First-principles data

crystal; symmetry; case; functional; calculated energy gap [eV]; expt.
α-Si₃N₄; -; (11-20) plane strained biaxially by +2.4%; GGA-PBE; 4.50; unstrained Si3N4 (P31c): optical gap 5.6 eV (powder, diffuse reflectance edge)
Sn3SiO8; Immm; -; GW (G0W0@PBE); 3.25; -